Calculations on La₂S₂Se (No. 166) with PET-OMat-S+D3(BJ) (machine-learned potential) (remark: without LO-TO splitting) yield a highest Γ-point phonon frequency of 248 cm^-1.
Calculations on Ni₂Co₂Fe (No. 160) with MEAM (force field) (remark: without LO-TO splitting) yield a highest Γ-point phonon frequency of 294 cm^-1.
With DFT-LDA, we obtain for NiCo₂Fe (No. 10) (remark: without LO-TO splitting) a highest Γ-point phonon frequency of 315 cm^-1.
Calculations on Pt₉FeCr₂ (No. 123) with GGA-PBEsol (remark: without LO-TO splitting) yield a highest Γ-point phonon frequency of 227 cm^-1.
Calculations on CoPt₂Si (No. 69) with PET-OMat-S (machine-learned potential) (remark: without LO-TO splitting) yield a highest Γ-point phonon frequency of 359 cm^-1.
With rVV10, we obtain for C₁₈H₁₀Cl₂N₂O₄ (No. 14) (remark: without LO-TO splitting) a highest Γ-point phonon frequency of 3145 cm^-1.
With SevenNet-0 (machine-learned potential), we obtain for ordered SrZr₀.₅Hf₀.₅O₃ (No. 12) (remark: without LO-TO splitting) a highest Γ-point phonon frequency of 774 cm^-1.
Calculations on SrB₂PbSe₆ (No. 148) with MACE-MPA-0 (machine-learned potential) (remark: without LO-TO splitting) yield a highest Γ-point phonon frequency of 609 cm^-1.
Calculations on Hf₂GeSi₂ (No. 127) with PET-OMat-S (machine-learned potential) (remark: without LO-TO splitting) yield a highest Γ-point phonon frequency of 425 cm^-1.
Calculations on Ag₂Au₆Mn (No. 12) with GGA-PBEsol (remark: without LO-TO splitting) yield a highest Γ-point phonon frequency of 167 cm^-1.
With MACE-MPA-0 (machine-learned potential), we obtain for Ni₃Na₂O₄ (No. 71) (remark: without LO-TO splitting) a highest Γ-point phonon frequency of 424 cm^-1.
With rVV10, we obtain for C₂F₆Hg₂O₆S₂ (No. 2) (pressure: 1.5 GPa) (remark: without LO-TO splitting) a highest Γ-point phonon frequency of 1173 cm^-1.
Calculations on ordered Ga₀.₈Al₀.₂As (No. 82) ((001)-plane biaxial strain: +1.5%, cell clamped out of plane) with GGA-PBEsol (remark: without LO-TO splitting) yield a highest Γ-point phonon frequency of 332 cm^-1.
Calculations on VNO₂Cl₆ (No. 65) with MACE-MPA-0+D3(BJ) (machine-learned potential) (remark: without LO-TO splitting) yield a highest Γ-point phonon frequency of 2325 cm^-1.
Calculations on HfCuSiP (P4/nmm) with MACE-MPA-0 (machine-learned potential) (remark: without LO-TO splitting) yield a highest Γ-point phonon frequency of 295 cm^-1.
With GGA-PBEsol, we obtain for wurtzite cadmium(II) sulfide (under biaxial strain of -1% in the (10-10) plane) (remark: without LO-TO splitting) a highest Γ-point phonon frequency of 300 cm^-1. As measured, CdS (F-43m) has a highest zone-centre phonon of 246 cm⁻¹ (film, 4.1 nm, 100 K, in situ resonant Raman).